{"formula": "AlInLuO6Sc", "sg": "#146", "xc": "SevenNet-0 (machine-learned potential)", "average volume per atom [Å^3/atom]": 12.8}
{"formula": "Ni5In4Sn", "sg": "Cm", "xc": "r2SCAN meta-GGA", "average volume per atom [Å^3/atom]": 16.6}
{"formula": "Ge2Ni3PtSi2", "sg": "#6", "xc": "MACE-MPA-0 (machine-learned potential)", "average volume per atom [Å^3/atom]": 13.7}
{"formula": "magnesium monoxide", "sg": "#225", "xc": "r2SCAN meta-GGA", "average volume per atom [Å^3/atom]": 9.2, "experimental value": "volume 9.31 Å³/atom (296 K, diffraction)"}
{"formula": "SnSiGe2", "sg": "Cm", "case": "-3% biaxial strain in the (100) plane", "xc": "PET-OMAD-S (machine-learned potential)", "average volume per atom [Å^3/atom]": 23.7}
{"formula": "Ni2Pd3PtSi3", "sg": "#38", "case": "-2% strain applied along the [001] axis", "xc": "GGA-PBEsol", "average volume per atom [Å^3/atom]": 12.9}
{"formula": "GaScO3", "sg": "P63/mmc", "xc": "PET-MAD-S 1.6 (machine-learned potential)", "average volume per atom [Å^3/atom]": 11.5}
{"formula": "scandium sesquiselenide", "sg": "#62", "case": "biaxial ε_∥ = -2%, (100) plane", "xc": "PET-OMat-S (machine-learned potential)", "average volume per atom [Å^3/atom]": 20.9}
{"formula": "InGa3N3As", "sg": "P3m1", "xc": "GGA-PBEsol", "average volume per atom [Å^3/atom]": 14.9}
{"formula": "CuNaO", "sg": "#123", "xc": "PBE+U", "average volume per atom [Å^3/atom]": 14.7, "experimental value": "CuNaO (I4/m): volume 15.31 Å³/atom (diffraction)"}
{"formula": "Cr3LiO8", "sg": "#58", "case": "+2% strain applied along the [001] axis", "xc": "r2SCAN meta-GGA", "remark": "not the ground state", "average volume per atom [Å^3/atom]": 11.6}
{"formula": "GeNi4O8Ti", "sg": "#216", "xc": "GGA-PBEsol", "remark": "not the ground state", "average volume per atom [Å^3/atom]": 10.0}
{"formula": "GeSiSn2", "sg": "#160", "case": "biaxial ε_∥ = +2.4%, (0001) plane", "xc": "GGA-PBE", "average volume per atom [Å^3/atom]": 30.1}
{"formula": "B3N2P", "sg": "#38", "xc": "PBE+D3(BJ)", "average volume per atom [Å^3/atom]": 11.0}
{"formula": "delta′-niobium(III) nitride", "xc": "PET-OMAD-S (machine-learned potential)", "average volume per atom [Å^3/atom]": 10.7, "experimental value": "volume 10.55 Å³/atom (diffraction)"}
{"formula": "AlNi2", "sg": "#164", "case": "+1.5% strain applied along the [11-20] axis", "xc": "GGA-PBEsol", "average volume per atom [Å^3/atom]": 11.2}
{"formula": "GeSi5N8", "sg": "Pm", "xc": "PET-OMat-S (machine-learned potential)", "average volume per atom [Å^3/atom]": 10.9}
{"formula": "CoCuPt", "sg": "#156", "xc": "EAM (force field)", "average volume per atom [Å^3/atom]": 12.4}
{"formula": "C2Mo3Si", "sg": "#194", "xc": "GGA-PBEsol", "average volume per atom [Å^3/atom]": 11.8}
{"formula": "β-lithium orthophosphate", "case": "biaxial ε_∥ = +1.5%, (100) plane", "xc": "PET-MAD-S 1.6 (machine-learned potential)", "average volume per atom [Å^3/atom]": 9.8, "experimental value": "unstrained Li3PO4 (Pmn21): volume 9.72 Å³/atom (diffraction)"}
{"formula": "Ge2MoSi2W", "sg": "#8", "xc": "PET-OMAD-S (machine-learned potential)", "average volume per atom [Å^3/atom]": 14.1}
{"formula": "N2Ni3Pd3Zn2", "sg": "#99", "xc": "GGA-PBE", "average volume per atom [Å^3/atom]": 12.5}
{"formula": "O5VW", "sg": "#107", "xc": "vdW-DF", "average volume per atom [Å^3/atom]": 17.1}
{"formula": "IrAl2", "sg": "P4/mmm", "case": "+0.5% uniaxial strain along [110]", "xc": "GGA-PBEsol", "average volume per atom [Å^3/atom]": 16.9}
{"formula": "Se4TeZn5", "sg": "#119", "xc": "DFT-LDA", "average volume per atom [Å^3/atom]": 22.5}
{"formula": "TaNbO4", "sg": "I41md", "xc": "GGA-PBEsol", "average volume per atom [Å^3/atom]": 11.7}
{"formula": "AuCu3-type LuPt3", "xc": "GGA-PBEsol", "average volume per atom [Å^3/atom]": 16.1, "experimental value": "volume 16.33 Å³/atom (diffraction)"}
{"formula": "AlGaN2", "sg": "#156", "case": "biaxial ε_∥ = +2%, (0001) plane", "xc": "r2SCAN meta-GGA", "average volume per atom [Å^3/atom]": 11.2}
{"formula": "KBiO3", "sg": "R-3c", "xc": "SevenNet-0 (machine-learned potential)", "average volume per atom [Å^3/atom]": 15.5}
{"formula": "S4WZr", "sg": "#187", "xc": "GFN1-xTB (tight binding)", "remark": "doubtful: it relaxed to a cell whose proportions differ from the given one's by over 8%", "average volume per atom [Å^3/atom]": 19.0}
{"formula": "AsGaInSb", "sg": "#25", "case": "biaxial ε_∥ = -0.75%, (010) plane", "xc": "PBEsol+D3(BJ)", "average volume per atom [Å^3/atom]": 27.2}
{"formula": "NbSi4Ta3", "sg": "#25", "xc": "DFT-LDA", "average volume per atom [Å^3/atom]": 15.3}